Relaxed structures from a DFT study of Pt on As's site in As2Se3 (P21/c)

They can include metastable forms and reference structures, such as a clean host or a free molecule. Learned potentials proposed many of the starting structures, and made any amorphous part.

A periodic cell (As47PtSe72, atomic moments summing to 0.7 μB), relaxed in r2SCAN+rVV10:
120
Lattice="0.1042 9.9959 12.0943 -0.1042 9.9959 -12.0943 -12.9675 9.9959 -0.0064" pbc="T T T"
Se -2.45 12.021 -10.641
Se -6.434 15.897 -10.263
As -11.359 17.995 -9.249
As -3.863 13.024 -8.922
Se -4.468 10.875 -7.963
Se -0.076 10.864 -7.945
Se -12.771 16.987 -7.527
Se -8.414 16.959 -7.52
Se -2.317 13.719 -7.202
Se -6.512 13.765 -7.162
As -1.628 11.637 -6.203
As -5.821 11.689 -6.161
As -10.325 21.727 -6.177
As -2.693 8.22 -5.92
As -11.371 18.214 -5.926
As -7.022 18.199 -5.926
Se -2.072 6.171 -4.861
Se -10.703 16.159 -4.887
Se -2.061 16.189 -4.865
Se -6.35 16.173 -4.839
Se -8.889 12.957 -4.601
Se -8.955 22.954 -4.556
Se -0.412 12.854 -4.526
Se -4.311 12.959 -4.459
Se -4.216 9.082 -4.2
Se -12.877 19.071 -4.211
Se -8.537 19.057 -4.213
Se -4.232 19.114 -4.222
As -4.83 6.969 -3.199
As -0.49 6.957 -3.205
As -9.142 16.947 -3.212
As -4.782 17.006 -3.186
As -0.5 16.995 -3.193
Pt -2.167 12.145 -2.964
As -10.294 11.96 -2.871
As -5.874 11.984 -2.828
As -10.388 21.964 -2.837
As -6.016 21.967 -2.832
Se -2.243 4.09 -1.857
Se -10.856 14.078 -1.865
Se -10.99 24.08 -1.866
Se -6.485 14.063 -1.814
Se -2.429 14.375 -1.676
Se -6.227 8.002 -1.479
Se -1.917 7.955 -1.494
Se -10.549 17.976 -1.498
Se -6.217 17.993 -1.469
Se -1.887 18.055 -1.475
Se -3.956 11.326 -1.4
Se -0.486 11.295 -1.383
Se -0.076 1.2 -1.174
Se -8.7 11.168 -1.217
Se -8.792 21.189 -1.171
Se -4.425 21.189 -1.178
As -12.619 23.246 -0.238
As -3.757 3.247 -0.139
As -8.077 13.207 -0.142
As -12.383 13.252 -0.146
As -8.127 23.227 -0.108
As -3.766 13.354 0
As -4.825 6.768 0.112
As -0.516 6.759 0.116
As -9.16 16.758 0.115
As -4.819 16.777 0.139
As -0.518 16.767 0.111
As -9.169 26.727 0.118
Se -12.839 18.836 1.106
Se -8.511 8.779 1.179
Se -4.189 8.828 1.15
Se -8.504 18.806 1.166
Se -4.171 18.822 1.196
Se -12.821 28.797 1.182
Se -11.186 21.983 1.343
Se -10.985 12.021 1.445
Se -6.694 11.971 1.463
Se -2.351 12.049 1.524
Se -6.687 21.994 1.47
Se -2.029 5.936 1.848
Se -10.686 15.939 1.835
Se -6.338 15.911 1.845
Se -2.025 15.917 1.842
Se -10.696 25.879 1.821
As -6.931 8.003 2.844
As -2.616 8.058 2.834
As -6.946 18.019 2.844
As -11.28 18.068 2.807
As -2.593 18.029 2.856
As -12.471 23.002 3.15
As -12.396 13.004 3.186
As -8.101 12.992 3.197
As -3.779 13.025 3.251
As -8.004 22.998 3.253
Se -8.69 10.879 4.2
Se -4.367 10.9 4.231
Se -0.07 10.899 4.186
Se -8.603 20.88 4.235
Se -12.671 17.03 4.536
Se -3.997 7.015 4.564
Se -8.349 17.005 4.568
Se -4.001 17.006 4.574
Se -10.832 23.761 4.786
Se -10.836 13.787 4.864
Se -6.547 13.788 4.87
Se -2.216 13.803 4.915
As -5.899 11.742 5.938
As -1.548 11.745 5.935
As -10.188 21.735 5.888
As -11.268 18.238 6.149
As -2.607 8.244 6.169
As -6.948 18.226 6.168
Se -10.645 16.184 7.213
Se -6.288 16.181 7.221
Se -4.511 12.984 7.535
Se -0.132 12.974 7.519
Se -12.771 19.099 7.874
Se -8.464 19.069 7.885
As -9.067 16.955 8.883
As -1.541 11.967 9.246
Se -6.508 14.083 10.267
Se -10.45 17.98 10.616

A periodic cell (As47PtSe72, charge -3), relaxed in r2SCAN+rVV10:
120
Lattice="0.1042 9.9959 12.0943 -0.1042 9.9959 -12.0943 -12.9675 9.9959 -0.0064" pbc="T T T"
Se -2.446 11.987 -10.562
Se -6.503 15.862 -10.24
As -11.48 17.99 -9.285
As -3.805 13.004 -8.79
Se -4.441 10.895 -7.806
Se -0.11 10.901 -7.695
Se -12.817 16.957 -7.516
Se -8.454 16.991 -7.516
Se -6.6 13.795 -7.182
Se -2.246 13.76 -7.113
As -5.932 11.772 -6.084
As -10.291 21.808 -6.123
As -2.769 8.212 -5.911
As -11.412 18.209 -5.941
As -7.044 18.24 -5.939
As -1.577 11.8 -5.847
Se -2.096 6.148 -4.882
Se -10.701 16.174 -4.874
Se -2.343 16.312 -4.934
Se -6.336 16.236 -4.847
Se -8.882 13.03 -4.518
Se -4.489 12.971 -4.509
Se -8.891 23.027 -4.542
Se -0.227 13.088 -4.371
Se -4.288 19.28 -4.306
Se -4.256 9.032 -4.177
Se -12.912 19.049 -4.221
Se -8.577 19.092 -4.228
As -4.875 6.912 -3.197
As -0.52 6.929 -3.216
As -9.136 16.978 -3.207
As -4.757 17.154 -3.225
As -0.841 16.763 -3.126
As -10.298 12.012 -2.816
As -5.901 11.985 -2.779
As -10.346 21.968 -2.831
As -5.964 21.994 -2.829
Pt -1.438 12.804 -2.104
Se -2.356 15.021 -2.017
Se -2.236 4.102 -1.782
Se -10.873 14.106 -1.762
Se -6.451 14.096 -1.737
Se -10.866 24.031 -1.734
Se -6.301 7.892 -1.477
Se -1.914 7.915 -1.473
Se -10.547 17.968 -1.472
Se -6.239 18.078 -1.475
Se -1.974 18.211 -1.479
Se -12.972 20.946 -1.327
Se -0.06 1.196 -1.162
Se -4.407 10.982 -1.226
Se -8.725 11.196 -1.171
Se -8.719 21.134 -1.194
Se -4.383 21.19 -1.169
As -3.105 12.83 -0.332
As -12.517 22.959 -0.208
As -3.741 3.223 -0.064
As -12.394 13.22 -0.06
As -8.017 13.223 -0.106
As -8.136 23.162 -0.086
As -0.721 16.746 0.04
As -4.887 6.694 0.126
As -0.496 6.726 0.131
As -9.145 16.749 0.144
As -4.806 16.847 0.112
As -9.255 26.712 0.109
Se -4.222 8.761 1.128
Se -8.569 8.759 1.17
Se -12.769 18.777 1.155
Se -8.543 18.801 1.218
Se -12.954 28.792 1.194
Se -4.24 18.879 1.257
Se -11.018 11.971 1.525
Se -6.647 11.951 1.472
Se -6.684 21.971 1.517
Se -2.143 11.61 1.589
Se -10.867 21.877 1.557
Se -2.03 5.893 1.841
Se -10.657 15.856 1.849
Se -6.341 15.927 1.807
Se -2.201 15.918 1.79
Se -10.805 25.869 1.788
As -6.976 7.996 2.828
As -2.632 8.026 2.803
As -11.281 17.959 2.88
As -6.961 18.002 2.871
As -2.649 18.023 2.878
As -3.617 12.852 3.071
As -12.295 22.933 3.149
As -8.049 12.972 3.189
As -12.423 12.965 3.285
As -8.087 22.962 3.258
Se -4.331 10.858 4.241
Se -8.658 10.898 4.257
Se -12.872 20.887 4.315
Se -8.63 20.87 4.325
Se -4.039 7.083 4.529
Se -12.745 16.99 4.562
Se -8.367 16.983 4.593
Se -4.066 16.99 4.592
Se -6.433 13.811 4.791
Se -2.159 13.759 4.788
Se -10.79 13.825 4.851
Se -10.792 23.803 4.866
As -5.843 11.794 5.92
As -1.469 11.771 5.962
As -10.184 21.783 5.983
As -2.606 8.422 6.103
As -6.983 18.212 6.199
As -11.42 18.312 6.194
Se -6.34 16.147 7.225
Se -10.763 16.223 7.234
Se -4.467 13.038 7.535
Se -0.139 13.083 7.56
Se -0.008 9.187 7.747
Se -8.498 19.056 7.91
As -9.174 16.936 8.873
As -1.512 12.007 9.268
Se -6.482 14.077 10.313
Se -10.544 17.956 10.618

A periodic cell (As47PtSe72, charge -2, atomic moments summing to 0.6 μB), relaxed in r2SCAN+rVV10:
120
Lattice="0.1042 9.9959 12.0943 -0.1042 9.9959 -12.0943 -12.9675 9.9959 -0.0064" pbc="T T T"
Se -2.468 12.081 -10.613
Se -6.456 15.905 -10.257
As -11.383 18.076 -9.244
As -3.865 13.086 -8.861
Se -0.105 10.98 -7.951
Se -4.47 10.961 -7.884
Se -8.431 17.017 -7.517
Se -12.8 17.093 -7.508
Se -6.693 13.814 -7.243
Se -2.284 13.866 -7.223
As -5.996 11.782 -6.178
As -10.282 21.763 -6.23
As -1.498 11.846 -6.112
As -2.757 8.33 -5.881
As -7.002 18.216 -5.918
As -11.386 18.305 -5.91
Se -2.074 6.267 -4.873
Se -10.737 16.233 -4.89
Se -6.359 16.172 -4.852
Se -12.846 23.039 -4.864
Se -8.94 12.984 -4.618
Se -4.554 12.968 -4.608
Se -8.909 22.958 -4.589
Se -1.916 15.762 -4.541
Se -4.183 19.076 -4.275
Se -4.307 9.109 -4.168
Se -8.519 19.088 -4.206
Se -12.877 19.166 -4.181
As -4.876 6.971 -3.206
As -0.513 7.047 -3.197
As -9.144 16.977 -3.222
As -4.739 16.963 -3.21
Pt -1.341 13.726 -3.059
As -0.45 16.9 -3.082
As -10.346 11.987 -2.888
As -5.902 11.95 -2.851
As -6.015 21.972 -2.841
As -10.389 22.051 -2.841
Se -2.283 4.126 -1.857
Se -10.9 14.112 -1.891
Se -6.565 14.047 -1.845
Se -10.731 24.197 -1.814
Se -0.564 11.855 -1.632
Se -6.289 7.963 -1.481
Se -1.941 8.046 -1.49
Se -10.543 18.002 -1.498
Se -6.191 17.977 -1.487
Se -1.908 18.11 -1.452
Se -2.71 14.707 -1.366
Se -4.18 11.24 -1.338
Se -0.125 1.233 -1.196
Se -8.787 11.169 -1.231
Se -8.781 21.187 -1.202
Se -4.418 21.203 -1.187
As -12.424 13.284 -0.173
As -12.509 23.441 -0.242
As -3.786 3.265 -0.125
As -8.074 13.184 -0.149
As -8.139 23.214 -0.124
As -3.913 13.206 -0.005
As -4.857 6.774 0.113
As -0.549 6.807 0.092
As -9.162 16.783 0.12
As -9.179 26.735 0.146
As -0.618 16.819 0.165
As -4.799 16.856 0.195
Se -4.219 8.841 1.142
Se -12.859 18.876 1.089
Se -8.508 8.798 1.173
Se -8.527 18.834 1.175
Se -12.847 28.864 1.201
Se -4.269 18.931 1.263
Se -11.212 22.034 1.342
Se -6.7 11.881 1.406
Se -11.02 12.046 1.395
Se -2.357 12.038 1.492
Se -6.703 21.992 1.47
Se -2.036 5.953 1.816
Se -10.723 15.973 1.817
Se -6.365 15.942 1.86
Se -2.111 16.049 1.933
Se -10.718 25.938 1.862
As -6.927 8.026 2.845
As -2.665 8.054 2.84
As -11.325 18.094 2.811
As -6.986 18.036 2.868
As -2.652 18.176 2.907
As -8.079 12.941 3.134
As -12.507 23.046 3.136
As -3.794 13.006 3.199
As -12.338 13.089 3.165
As -8.132 22.999 3.168
Se -8.622 10.844 4.174
Se -4.345 10.9 4.243
Se -0.101 10.936 4.175
Se -8.74 20.899 4.182
Se -12.712 17.027 4.526
Se -4.041 7.016 4.555
Se -8.406 17.024 4.584
Se -4.039 17.108 4.614
Se -10.614 13.818 4.71
Se -6.544 13.779 4.828
Se -10.888 23.808 4.795
Se -2.263 13.835 4.879
As -5.905 11.743 5.918
As -1.6 11.772 5.912
As -10.26 21.772 5.882
As -2.613 8.228 6.124
As -11.359 18.258 6.17
As -7.002 18.25 6.175
Se -10.725 16.201 7.235
Se -6.333 16.192 7.207
Se -4.525 13.001 7.519
Se -0.186 13.017 7.503
Se 0.048 9.042 7.853
Se -8.508 19.078 7.899
As -9.117 16.957 8.886
As -1.589 12.008 9.226
Se -6.511 14.086 10.254
Se -10.455 17.992 10.645

A periodic cell (As23PtSe36, charge -1), relaxed in r2SCAN+rVV10 with forces of up to 0.14 eV/Å left:
60
Lattice="0 9.9959 0 0.1042 0 12.0943 12.9675 0 0.0064" pbc="T T T"
As 9.318 3.414 0.01
As 3.699 6.732 0.124
As 12.222 6.697 0.059
As 8.125 6.835 0.145
Se 12.943 8.811 1.12
Se 4.356 8.783 1.18
Se 8.727 8.902 1.192
Se 1.845 1.958 1.308
Se 6.303 1.977 1.471
Se 10.662 2.026 1.553
Se 2.147 5.902 1.794
Se 6.59 5.938 1.831
Se 10.753 5.976 1.864
As 1.532 8.038 2.773
As 5.943 8.021 2.838
As 10.313 8.122 2.866
As 0.547 2.917 3.105
As 4.973 2.948 3.298
As 9.219 2.999 3.252
Se 12.99 0.798 4.117
Se 8.584 0.853 4.218
Se 4.392 0.831 4.284
Se 0.193 6.96 4.526
Se 4.592 6.957 4.574
Se 8.898 7.036 4.568
Se 2.166 3.721 4.763
Se 10.759 3.661 4.966
Se 6.529 3.769 4.978
As 11.496 1.567 5.937
As 2.744 1.703 5.896
As 7.273 1.713 6.021
As 1.616 8.159 6.125
As 5.987 8.171 6.184
As 10.319 8.211 6.174
Se 2.252 6.116 7.206
Se 10.935 6.159 7.235
Se 6.682 6.166 7.294
Se 4.114 2.915 7.527
Se 12.716 2.802 7.556
Se 8.831 2.995 7.69
Se 0.141 9.065 7.841
Se 4.442 9.006 7.876
Se 8.819 9.104 7.892
As 3.811 6.904 8.883
As 8.236 7.007 8.95
As 12.465 6.992 8.909
Pt 10.907 2.048 9.051
As 2.69 1.947 9.264
As 7.228 2.046 9.314
Se 2.098 4.067 10.215
Se 6.589 4.109 10.34
Se 2.428 7.959 10.595
Se 6.795 8.033 10.632
Se 11.062 8.095 10.573
Se 12.611 1.252 10.658
Se 9.161 1.384 10.693
Se 10.899 4.505 10.657
Se 4.359 1.179 10.883
As 0.415 3.212 11.81
As 4.976 3.198 11.982

A periodic cell (As23PtSe36, charge -1), relaxed in r2SCAN+rVV10 with forces of up to 0.14 eV/Å left:
60
Lattice="0 9.9959 0 0.1042 0 12.0943 12.9675 0 0.0064" pbc="T T T"
As 3.691 6.675 0.149
As 8.039 6.834 0.135
As 12.3 6.793 0.131
Se 4.313 8.743 1.186
Se 0.072 8.835 1.154
Se 8.629 8.914 1.157
Se 1.871 1.914 1.493
Se 6.348 1.93 1.455
Se 10.704 2.225 1.512
Se 2.119 5.859 1.826
Se 6.553 5.922 1.845
Se 10.773 6.024 1.875
As 10.226 8.172 2.83
As 1.57 7.983 2.851
As 5.891 8.008 2.859
As 4.874 2.932 3.154
As 0.563 2.994 3.223
As 9.312 3.132 3.274
Se 4.298 0.839 4.209
Se 8.694 0.981 4.187
Se 12.937 0.949 4.37
Se 4.529 6.942 4.58
Se 0.164 6.972 4.566
Se 8.868 7.132 4.573
Se 2.248 3.793 4.804
Se 6.392 3.789 4.829
Se 10.838 3.86 4.994
As 7.094 1.742 5.858
As 2.8 1.77 5.932
As 11.507 1.871 6.189
As 1.6 8.163 6.165
As 5.92 8.178 6.177
As 10.27 8.335 6.188
Se 2.217 6.104 7.24
Se 6.652 6.158 7.24
Se 10.864 6.26 7.233
Se 4.273 2.922 7.513
Se 8.491 2.977 7.454
Se 12.889 3.12 7.73
Se 4.402 8.987 7.893
Se 0.121 9.08 7.853
Se 8.696 9.171 7.866
As 3.806 6.858 8.884
As 8.179 7.045 8.904
As 12.43 6.989 8.92
As 2.792 1.905 9.214
As 7.374 1.915 9.286
Pt 11.415 2.361 9.575
Se 10.381 4.507 10.093
Se 2.276 3.993 10.28
Se 6.617 3.962 10.295
Se 2.433 7.896 10.611
Se 6.72 8.016 10.616
Se 11.057 8.073 10.625
Se 0.125 0.927 10.652
Se 9.417 1.427 10.722
Se 4.374 1.076 10.874
As 0.588 2.957 11.793
As 5.013 3.099 11.945
As 9.318 3.514 11.995

A periodic cell (As23PtSe36, charge +2, net moment 1 μB), relaxed in HSE06 with forces of up to 0.10 eV/Å left:
60
Lattice="0 9.9959 0 0.1042 0 12.0943 12.9675 0 0.0064" pbc="T T T"
As 9.227 3.655 0.042
As 3.744 6.789 0.187
As 8.004 6.828 0.191
As 12.59 6.492 0.402
Se 0.009 8.729 1.093
Se 8.789 8.827 1.207
Se 4.357 8.861 1.189
Se 1.708 1.958 1.251
Se 6.349 2.115 1.45
Se 10.613 2.241 1.451
Se 6.498 6.014 1.889
Se 10.9 5.858 2.025
Se 2.278 6.008 1.963
As 1.609 8.141 2.842
As 10.334 8.034 2.884
As 5.918 8.122 2.87
As 0.496 2.967 3.115
As 5.052 3.074 3.277
As 9.217 3.102 3.265
Se 12.934 0.823 4.052
Se 8.601 0.931 4.099
Se 4.516 0.951 4.26
Se 0.276 7.075 4.585
Se 4.559 7.107 4.606
Se 8.945 7.067 4.634
Se 2.147 3.703 4.732
Se 6.631 3.817 4.946
Se 10.805 3.649 4.995
As 11.352 1.458 5.753
As 2.843 1.716 5.845
As 7.248 1.709 5.915
As 1.641 8.229 6.246
As 10.401 8.174 6.247
As 5.948 8.273 6.233
Se 2.325 6.146 7.202
Se 11.02 6.081 7.226
Se 6.635 6.245 7.271
Se 4.166 2.932 7.491
Se 12.589 2.499 7.569
Se 8.693 3.035 7.653
Se 8.885 9.081 7.92
Se 0.126 8.929 8.035
Se 4.42 9.032 7.954
As 12.726 6.691 8.803
As 3.839 6.918 8.929
As 8.166 7.035 8.939
Pt 10.69 2.213 9.063
As 2.836 1.903 9.227
As 7.111 2.11 9.298
Se 2.112 3.981 10.18
Se 6.485 4.173 10.291
Se 10.712 4.538 10.309
Se 12.482 1.357 10.492
Se 2.412 7.899 10.641
Se 11.089 7.084 10.709
Se 6.787 8.059 10.656
Se 9.042 1.62 10.755
Se 4.432 1.226 10.9
As 0.458 3.214 11.766
As 4.964 3.275 11.982

A periodic cell (As23PtSe36, charge +1), relaxed in HSE06:
60
Lattice="0 9.9959 0 0.1042 0 12.0943 12.9675 0 0.0064" pbc="T T T"
As 3.774 6.787 0.172
As 8.05 6.792 0.183
As 12.581 6.561 0.326
Se 0.042 8.77 1.093
Se 8.794 8.815 1.183
Se 4.416 8.853 1.168
Se 1.732 1.985 1.315
Se 6.304 2.08 1.456
Se 10.596 2.183 1.494
Se 2.298 6.037 1.946
Se 6.536 5.991 1.883
Se 10.94 5.894 1.981
As 1.635 8.168 2.831
As 10.348 8.049 2.863
As 5.962 8.105 2.857
As 0.493 3.006 3.143
As 9.163 3.108 3.23
As 4.971 3.038 3.264
Se 8.558 0.949 4.117
Se 12.922 0.892 4.124
Se 4.417 0.929 4.262
Se 0.3 7.108 4.573
Se 4.587 7.1 4.587
Se 8.967 7.072 4.609
Se 2.146 3.739 4.752
Se 10.713 3.716 4.943
Se 6.525 3.796 4.943
As 11.361 1.607 5.839
As 2.768 1.732 5.866
As 7.206 1.717 5.926
As 10.405 8.197 6.229
As 1.656 8.26 6.245
As 5.98 8.259 6.217
Se 11.035 6.11 7.199
Se 2.364 6.175 7.177
Se 6.665 6.222 7.246
Se 4.105 2.913 7.523
Se 12.633 2.698 7.554
Se 8.693 2.962 7.624
Se 4.474 9.047 7.943
Se 8.876 9.078 7.907
Se 0.129 8.961 8.008
As 12.705 6.731 8.813
As 3.872 6.929 8.902
As 8.208 7.005 8.91
Pt 10.836 2.145 9.119
As 2.732 1.921 9.252
As 7.17 2.022 9.287
Se 2.102 4.016 10.219
Se 6.545 4.091 10.281
Se 10.77 4.354 10.286
Se 2.459 7.91 10.623
Se 6.83 8.01 10.638
Se 12.508 1.33 10.691
Se 9.082 1.485 10.736
Se 11.116 7.213 10.656
Se 4.363 1.205 10.888
As 0.47 3.242 11.835
As 4.969 3.24 11.949
As 9.349 3.512 12.082

A periodic cell (As23PtSe36, net moment 1 μB), relaxed in HSE06:
60
Lattice="0 9.9959 0 0.1042 0 12.0943 12.9675 0 0.0064" pbc="T T T"
As 3.75 6.759 0.14
As 12.408 6.773 0.128
As 8.115 6.786 0.153
Se 0.072 8.837 1.127
Se 4.41 8.795 1.182
Se 8.756 8.827 1.186
Se 1.733 2.029 1.322
Se 6.264 2.008 1.483
Se 10.624 2.107 1.533
Se 2.201 5.977 1.828
Se 6.586 5.952 1.84
Se 10.894 5.972 1.853
As 5.972 8.034 2.848
As 1.625 8.084 2.817
As 10.331 8.074 2.852
As 0.502 3.014 3.159
As 9.192 3.049 3.245
As 4.956 2.983 3.291
Se 8.582 0.909 4.175
Se 12.955 0.901 4.154
Se 4.377 0.885 4.288
Se 0.266 7.051 4.545
Se 4.621 7.007 4.58
Se 8.961 7.047 4.577
Se 2.164 3.746 4.769
Se 10.714 3.712 4.964
Se 6.515 3.759 4.959
As 11.418 1.629 5.898
As 2.741 1.729 5.886
As 7.223 1.7 5.965
As 1.665 8.205 6.176
As 6.01 8.187 6.195
As 10.363 8.21 6.197
Se 2.308 6.155 7.209
Se 10.988 6.167 7.243
Se 6.694 6.174 7.268
Se 4.1 2.9 7.533
Se 12.648 2.789 7.583
Se 8.711 2.937 7.654
Se 0.17 9.044 7.883
Se 4.487 9.007 7.888
Se 8.828 9.069 7.88
As 3.863 6.914 8.881
As 8.253 6.981 8.916
As 12.547 6.951 8.902
Pt 10.874 2.144 9.137
As 2.703 1.937 9.265
As 7.2 1.974 9.307
Se 2.11 4.037 10.233
Se 6.579 4.035 10.322
Se 10.642 4.363 10.419
Se 2.494 7.945 10.598
Se 6.841 7.97 10.625
Se 11.155 7.982 10.602
Se 12.56 1.32 10.703
Se 9.111 1.351 10.719
Se 4.333 1.184 10.892
As 0.437 3.267 11.826
As 4.972 3.2 11.968
As 9.307 3.364 12.093

A periodic cell (As23PtSe36, charge -1), relaxed in HSE06:
60
Lattice="0 9.9959 0 0.1042 0 12.0943 12.9675 0 0.0064" pbc="T T T"
As 8.095 6.813 0.129
As 12.365 6.78 0.135
As 3.749 6.685 0.153
Se 0.131 8.814 1.14
Se 4.378 8.742 1.175
Se 8.698 8.869 1.156
Se 1.794 1.909 1.499
Se 6.273 1.944 1.472
Se 10.657 2.291 1.506
Se 2.187 5.893 1.825
Se 6.609 5.955 1.838
Se 10.832 6.04 1.863
As 1.627 7.996 2.839
As 5.952 8.027 2.844
As 10.285 8.162 2.829
As 4.826 2.926 3.17
As 0.513 2.997 3.238
As 9.264 3.126 3.284
Se 4.254 0.851 4.217
Se 8.647 0.988 4.186
Se 12.903 0.971 4.387
Se 0.23 7.004 4.554
Se 4.611 6.979 4.569
Se 8.934 7.15 4.57
Se 2.201 3.772 4.8
Se 6.345 3.757 4.841
Se 10.777 3.829 5.011
As 7.057 1.724 5.857
As 2.756 1.759 5.924
As 11.482 1.861 6.193
As 1.647 8.153 6.173
As 5.981 8.179 6.185
As 10.317 8.326 6.198
Se 2.277 6.109 7.232
Se 6.712 6.166 7.226
Se 10.912 6.256 7.223
Se 4.209 2.878 7.517
Se 8.443 2.939 7.46
Se 12.838 3.096 7.757
Se 0.166 9.032 7.859
Se 4.457 8.962 7.89
Se 8.74 9.147 7.853
As 3.859 6.853 8.874
As 8.237 7.036 8.883
As 12.478 6.953 8.904
As 2.742 1.876 9.211
As 7.366 1.859 9.293
Pt 11.357 2.35 9.585
Se 10.298 4.487 10.057
Se 2.204 3.933 10.286
Se 6.599 3.885 10.311
Se 13.043 0.907 10.65
Se 2.497 7.865 10.604
Se 6.794 7.971 10.605
Se 11.131 8.018 10.617
Se 9.365 1.422 10.737
Se 4.315 1.058 10.869
As 0.543 2.918 11.798
As 4.974 3.068 11.93
As 9.27 3.501 11.976

A periodic cell (As23PtSe36, charge -2, net moment 1 μB), relaxed in HSE06:
60
Lattice="0 9.9959 0 0.1042 0 12.0943 12.9675 0 0.0064" pbc="T T T"
As 9.074 3.157 0.021
As 3.76 6.712 0.183
As 8.132 6.8 0.226
As 12.309 6.801 0.185
Se 0.078 8.863 1.149
Se 4.402 8.762 1.2
Se 8.653 8.891 1.237
Se 1.718 2.034 1.293
Se 6.268 1.802 1.446
Se 10.626 2.055 1.55
Se 6.573 5.929 1.886
Se 2.171 5.978 1.862
Se 10.822 6.07 1.942
As 1.596 8.093 2.848
As 5.959 8.014 2.884
As 10.229 8.168 2.92
As 4.88 2.848 3.142
As 0.553 3.073 3.129
As 9.204 2.992 3.264
Se 4.3 0.798 4.216
Se 12.928 0.996 4.157
Se 8.636 0.906 4.304
Se 2.323 3.76 4.646
Se 4.588 7.006 4.612
Se 0.215 7.083 4.572
Se 8.885 7.086 4.613
Se 6.367 3.71 4.832
Se 10.739 3.818 4.901
As 2.726 1.747 5.843
As 7.051 1.71 5.935
As 11.553 1.829 5.994
As 1.589 8.218 6.236
As 6.003 8.159 6.227
As 10.308 8.224 6.211
Se 0.206 3.026 7.233
Se 6.673 6.113 7.245
Se 2.247 6.15 7.233
Se 4.129 2.866 7.496
Se 8.441 2.903 7.52
Se 11.146 5.735 7.59
Se 4.483 8.979 7.923
Se 8.802 8.997 7.892
Se 13.033 9.001 7.922
As 3.846 6.871 8.88
As 8.271 6.874 8.899
Pt 11.72 3.729 9.037
As 12.599 6.875 9.043
As 2.672 2.003 9.25
As 7.174 1.858 9.293
Se 6.5 3.919 10.31
Se 2.383 4.134 10.293
Se 12.493 1.883 10.459
Se 6.831 7.838 10.625
Se 2.525 7.904 10.632
Se 11.157 8.059 10.646
Se 8.925 1.2 10.781
Se 10.365 4.681 10.765
Se 4.259 1.098 10.856
As 0.579 3.453 11.825
As 4.978 3.058 11.982

A periodic cell (As23PtSe36, charge -3), relaxed in HSE06:
60
Lattice="0 9.9959 0 0.1042 0 12.0943 12.9675 0 0.0064" pbc="T T T"
As 12.165 6.719 0.022
As 3.704 6.725 0.121
As 8.079 6.822 0.094
Se 12.976 8.736 1.125
Se 4.327 8.762 1.185
Se 8.65 8.87 1.171
Se 6.275 1.979 1.538
Se 10.849 1.635 1.689
Se 2.041 1.849 1.651
Se 2.143 5.865 1.766
Se 6.552 5.955 1.797
Se 10.669 5.952 1.771
As 1.511 7.945 2.8
As 5.934 8.029 2.822
As 10.233 8.074 2.805
As 9.411 2.855 3.2
As 4.853 2.95 3.247
As 0.617 2.898 3.265
Se 8.614 0.887 4.332
Se 4.296 0.911 4.372
Se 0.071 0.913 4.509
Se 0.155 6.962 4.539
Se 8.833 7.117 4.522
Se 4.579 7.029 4.565
Se 6.479 3.81 4.823
Se 10.844 3.706 4.927
Se 2.181 3.829 4.866
As 7.111 1.836 5.984
As 2.756 1.86 6.04
As 10.281 8.388 6.087
As 5.95 8.243 6.173
As 1.48 8.254 6.167
As 11.545 1.801 6.265
Se 10.658 6.279 7.121
Se 2.2 6.2 7.224
Se 6.659 6.229 7.215
Se 8.503 3.047 7.563
Se 4.166 3.054 7.619
Se 12.909 9.101 7.719
Se 12.836 3.118 7.763
Se 8.739 9.209 7.783
Se 4.412 9.042 7.864
As 3.786 6.933 8.84
As 8.229 7.102 8.842
As 12.142 6.685 8.947
As 2.725 1.999 9.304
As 7.189 2.024 9.334
Pt 11.673 2.817 10.033
Se 10.646 4.979 10.036
Se 6.571 4.069 10.423
Se 2.225 4.024 10.456
Se 2.426 7.909 10.596
Se 6.759 7.994 10.581
Se 11.038 8.14 10.574
Se 0.156 0.992 10.803
Se 8.745 1.073 10.85
Se 4.349 1.159 10.912
As 10.049 2.869 11.827
As 0.628 2.931 12.004
As 4.983 3.16 12.015

A periodic cell (As23PtSe36, charge +3), relaxed in HSE06:
60
Lattice="0 9.9959 0 0.1042 0 12.0943 12.9675 0 0.0064" pbc="T T T"
As 9.172 3.708 0.106
As 3.751 6.799 0.169
As 7.976 6.86 0.187
As 12.57 6.438 0.424
Se 12.968 8.671 1.109
Se 1.662 1.94 1.153
Se 8.789 8.833 1.226
Se 4.321 8.866 1.202
Se 10.609 2.241 1.439
Se 6.392 2.132 1.465
Se 2.3 5.961 1.936
Se 6.478 6.026 1.883
Se 10.852 5.813 2.026
As 1.625 8.073 2.837
As 10.304 7.989 2.901
As 5.902 8.13 2.871
As 0.454 2.895 3.102
As 5.101 3.082 3.293
As 9.375 3.092 3.372
Se 12.961 0.724 4.065
Se 8.778 0.921 4.245
Se 4.581 0.946 4.262
Se 0.286 7.002 4.569
Se 8.898 7.023 4.635
Se 4.559 7.104 4.61
Se 2.136 3.648 4.691
Se 6.706 3.813 4.938
Se 11.032 3.569 5.085
As 11.412 1.309 5.776
As 2.907 1.695 5.84
As 7.258 1.713 5.951
As 10.361 8.137 6.23
As 1.659 8.166 6.207
As 5.938 8.288 6.232
Se 2.341 6.111 7.209
Se 10.967 6.06 7.245
Se 6.621 6.269 7.282
Se 4.255 2.956 7.452
Se 8.537 3.162 7.702
Se 12.564 2.662 7.806
Se 4.391 9.049 7.939
Se 8.888 9.101 7.906
Se 0.112 8.864 7.967
As 12.712 6.647 8.787
As 3.841 6.936 8.93
As 8.145 7.075 8.949
Pt 10.443 2.268 9.026
As 2.967 1.935 9.221
As 6.952 2.194 9.336
Se 12.586 1.498 9.89
Se 2.247 4.021 10.193
Se 6.364 4.262 10.333
Se 10.607 4.602 10.337
Se 2.389 7.887 10.634
Se 11.081 7.063 10.73
Se 6.77 8.11 10.66
Se 8.899 1.674 10.791
Se 4.493 1.218 10.929
As 0.524 3.258 11.663
As 4.942 3.28 12.053
